First-principles data

Crystal & Symmetry & System & Method & Result & measured \\
\hline
Hf2 Y1 Zr1 & Pmm2 & uniaxial [001] strain of +1.2% & GGA-PBEsol & lattice constant a 3.238 Å; lattice constant b 5.114 Å; lattice constant c 5.734 Å; density 9.393 g/cm³; mean distance to the nearest neighbour 3.145 Å; shortest distance from Hf to its first shell of neighbours 3.113 Å & - \\
Ni3 Ru2 Si10 & I4/mmm & - & PET-OMat-S (machine-learned potential) & formation energy -0.3 eV per atom & - \\
DyAl & Pm-3m & - & r²SCAN & volume 23 Å³ per atom & - \\
WMoS4 & P-6m2 & - & HSEsol & calculated band gap 1.5 eV & WMoS4 (alloy, P63/mmc): band gap = 1.4 eV (photoluminescence at ambient conditions) \\
O6 Sn1 Sr2 Ti1 & Pmm2 & P = 7.5 GPa & PET-OMat-S (machine-learned potential) & volume 13 Å³ per atom & - \\
Hf3In2Ga3 & P-6m2 & - & LDA & density of states within about 0.2 eV of the Fermi level 0.559 states/eV per atom & - \\
spinel calcium chromite & - & without spin polarization & GGA-PBEsol & lattice constant a 8.523 Å; density 4.465 g/cm³; mean distance to the nearest neighbour 1.999 Å & CaCr2O4 (phase not stated): density = 4.8 g/cm³ (pycnometry) \\
SrB$_{6}$ (strontium boride) & Pm$\bar{3}$m & uniaxial strain ∥ [110]: -2.4%, transverse dimensions constant & vdW-DF-C09 & lowest optical phonon at the zone centre (negative if imaginary) 166.4 cm⁻¹ & - \\